DFT results

1. Zn₂SbTe (#187): MACE-MPA-0 (machine-learned potential) lowest ω_opt(Γ) (< 0 if imaginary) 61.00 cm⁻¹
2. Nb₂Pt (#129): GGA-PBEsol calculated electronic band gap 0.00 eV [experiment: Nb2Pt (P42/mnm): band gap 0 eV (a metal, no gap)]
3. GaBiO4 (Cmmm): HISS (remark: without LO-TO splitting) ω_max(Γ) 779 cm⁻¹
4. Y₂CuZn (#123): MACE-MPA-0 (machine-learned potential) E_f -0.30 eV/atom
5. TiIr₇ (#225), +2% biaxial strain in the (001) plane: HISS+SOC DOS within ~0.2 eV of E_F 0.623 states/eV per atom, ΔE vs. the undeformed cell 22.29 meV per atom, mean biaxial stress (tension positive) 12.43 GPa
6. Cd₃Hg₃S₄Te₂ (#156): GGA-PBEsol E_f -0.34 eV/atom
7. InAl₃As₄ (#25): SevenNet-l3i5 (machine-learned potential) (remark: without LO-TO splitting) ω_max(Γ) 354 cm⁻¹
8. alpha-V₂O₅ (#59), +1.5% uniaxial strain along [010]: evGW0@r²SCAN calculated E_g (direct) 4.360 eV [experiment: unstrained V2O5 (Pmmn): smallest direct gap 2.3 eV (powder, diffuse reflectance)]
9. CaLa₂SnO₆ (#146): r²SCAN+D3(BJ) average high-frequency dielectric constant 4.139, long-wavelength refractive index n_∞ averaged over polarisation directions 2.034, optical anisotropy Δn (n_e − n_o) -0.077
10. SrPbHf2S4O2 (Imm2): r²SCAN (remark: doubtful) electron band mass 0.39 m_e
11. Nb₂W₃C₂N₃ (#187): LDA V/N 10.4 Å³ per atom
12. Ba₂MgInZn₂Ga₄ (#21), -1.5% biaxial strain in the (001) plane: HSE06 ΔE vs. the undeformed cell 3.422 meV per atom, mean biaxial stress (tension positive) -1.561 GPa